Simulation summary

vdW-DF-C09 predicts that S$_2$Se$_2$TaW in P3m1 (+0.75% (0001) biaxial strain) (remark: doubtful: the average over energy may be far from the value at the Fermi level itself, and can even change the other way) has a density of states within about 0.2 eV of the Fermi level of 0.447 states/eV per atom. AM05 gives a freestanding sheet of MoNbS$_3$Se (-1% in-plane biaxial strain) a density of states within about 0.2 eV of the Fermi level of 0.617 states/eV per atom. DFT-LDA gives FeMnNi$_6$ in P4/mmm a density of states within about 0.2 eV of the Fermi level of 0.893 states/eV per atom, a spin polarisation near the Fermi level of -17.19 % and a largest spin moment on one atom of 2.950 μB. DFT-LDA gives SSiTe$_3$ in Cm a density of states within about 0.2 eV of the Fermi level of 0.307 states/eV per atom. PBE+D3 predicts that mercury (Hg) in P6/mmm (uniaxially strained by +1.6% along [0001], zero transverse strain) (remark: doubtful) has a density of states within about 0.2 eV of the Fermi level of 0.155 states/eV per atom. DFT (PBEsol) gives tungsten mononitride (WN) in P6$_3$mc (+3% (0001) biaxial strain) a density of states within about 0.2 eV of the Fermi level of 0.716 states/eV per atom, a mean Fermi velocity of 3.657 10⁵ m/s, an energy relative to the unstrained cell of 25.76 meV/atom and a mean in-plane stress, positive in tension of 11.73 GPa. TPSS gives InMnO$_3$ in P6$_3$/mmc (-1.6% (0001) biaxial strain) (remark: not the ground state) a density of states within about 0.2 eV of the Fermi level of 0.161 states/eV per atom, a spin polarisation near the Fermi level of -7.03 % and a largest spin moment on one atom of 3.385 μB. When InMnO3 (P63cm) is measured, the ordered moment is 3.25 μB (for Mn, at 1.5 K, by neutron diffraction, on a powder). r2SCAN meta-GGA predicts that Ba$_2$O$_6$TaTi in P4/mmm (-2% (110) biaxial strain) has a density of states within about 0.2 eV of the Fermi level of 0.218 states/eV per atom. DFT-LDA gives Ta2WMoP4 in P3m1 a density of states within about 0.2 eV of the Fermi level of 0.430 states/eV per atom. DFT-LDA predicts that rock-salt lanthanum monoselenide in Fm-3m has a density of states within about 0.2 eV of the Fermi level of 0.575 states/eV per atom, a mean Fermi velocity of 7.075 10⁵ m/s, a shear modulus (Hill average) of 35.87 GPa, a Young's modulus (Hill average) of 94.15 GPa, an elastic constant C11 of 210.8 GPa and an elastic constant C12 of 19.93 GPa. optB88-vdW gives rock-salt TiN in Fm-3m (+1.5% biaxial strain in the (001) plane) a density of states within about 0.2 eV of the Fermi level of 0.452 states/eV per atom, a mean Fermi velocity of 6.621 10⁵ m/s, an energy relative to the unstrained cell of 8.180 meV/atom and a mean in-plane stress, positive in tension of 8.943 GPa. RPBE predicts that AlAsGaN in P3m1 (-0.8% (0001) biaxial strain) has a density of states within about 0.2 eV of the Fermi level of 0.141 states/eV per atom. LDA (VWN) predicts that HfTiSi4 in F222 has a density of states within about 0.2 eV of the Fermi level of 0.356 states/eV per atom. PW91 gives As$_2$PbRu in R3m (external pressure of 4 GPa) a density of states within about 0.2 eV of the Fermi level of 0.753 states/eV per atom and a mean Fermi velocity of 4.070 10⁵ m/s. revPBE+D3(BJ) gives AuS$_2$Sb in P4mm a density of states within about 0.2 eV of the Fermi level of 0.227 states/eV per atom and a mean Fermi velocity of 10.62 10⁵ m/s. DFT (PBE) gives Ge$_2$PbSi in P3m1 (-3% (11-20) biaxial strain, out-of-plane dimension fixed) a density of states within about 0.2 eV of the Fermi level of 0.177 states/eV per atom, an energy relative to the unstrained cell of 19.13 meV/atom and a mean in-plane stress, positive in tension of -3.979 GPa. MS2 predicts that zinc metatitanate (ZnTiO$_3$) in Pm-3m (external pressure of 8 GPa) (remark: doubtful) has a density of states within about 0.2 eV of the Fermi level of 0.056 states/eV per atom. DFT (PBE) gives Bi$_2$PbSn in P3m1 a density of states within about 0.2 eV of the Fermi level of 0.292 states/eV per atom. DFT (PBEsol) gives CdPb in P-6m2 a density of states within about 0.2 eV of the Fermi level of 0.453 states/eV per atom. optB88-vdW gives As$_2$Cl$_2$NbSb in P-6m2 a density of states within about 0.2 eV of the Fermi level of 0.557 states/eV per atom. DFT (PBEsol) predicts that NiPtRu$_2$ in Cmmm has a density of states within about 0.2 eV of the Fermi level of 1.579 states/eV per atom and a mean Fermi velocity of 3.391 10⁵ m/s. DFT (PBEsol) predicts that Mo$_2$RuSi$_6$ in P-3m1 has a density of states within about 0.2 eV of the Fermi level of 0.538 states/eV per atom. BLYP gives CHf$_4$N$_3$ in I4/mmm a density of states within about 0.2 eV of the Fermi level of 0.254 states/eV per atom. WC gives CrHfN$_3$Zr in I4mm a density of states within about 0.2 eV of the Fermi level of 0.355 states/eV per atom, a spin polarisation near the Fermi level of 6.02 % and a largest spin moment on one atom of 2.410 μB. DFT-LDA predicts that CoIr$_2$NiSi$_4$ in Pm has a density of states within about 0.2 eV of the Fermi level of 0.306 states/eV per atom. PBEsol+SOC gives fcc titanium a density of states within about 0.2 eV of the Fermi level of 1.717 states/eV per atom and a mean Fermi velocity of 3.399 10⁵ m/s. DFT (PBE) gives AlGaNSb in P3m1 (remark: doubtful) a density of states within about 0.2 eV of the Fermi level of 0.295 states/eV per atom and a mean Fermi velocity of 7.678 10⁵ m/s. LAK gives hexagonal silver(I) oxide (+4.5% (0001) biaxial strain) a density of states within about 0.2 eV of the Fermi level of 0.524 states/eV per atom, a mean Fermi velocity of 3.258 10⁵ m/s, an energy relative to the unstrained cell of 7.473 meV/atom and a mean in-plane stress, positive in tension of 1.350 GPa. DFT (PBEsol) gives ordered Si$_{0.5}$Ge$_{0.5}$ in P6$_3$/mmc a density of states within about 0.2 eV of the Fermi level of 0.366 states/eV per atom and an energy relative to the R-3m structure of 255.7 meV/atom. revPBE+U gives GdIr$_2$KSe$_6$ in P4/mmm a density of states within about 0.2 eV of the Fermi level of 0.768 states/eV per atom and a spin polarisation near the Fermi level of -2.11 %. DFT (PBEsol) gives Be$_5$Sc in P6/mmm a density of states within about 0.2 eV of the Fermi level of 0.284 states/eV per atom. DFT-LDA predicts that FeCo2Pt in P2/m (+1.12% shear strain between [010] and [100]) has a density of states within about 0.2 eV of the Fermi level of 0.988 states/eV per atom, a mean Fermi velocity of 2.892 10⁵ m/s, a spin polarisation near the Fermi level of -45.05 %, a largest spin moment on one atom of 2.556 μB, an energy relative to the unstrained cell of 0.615 meV/atom and a shear stress of 1.492 GPa.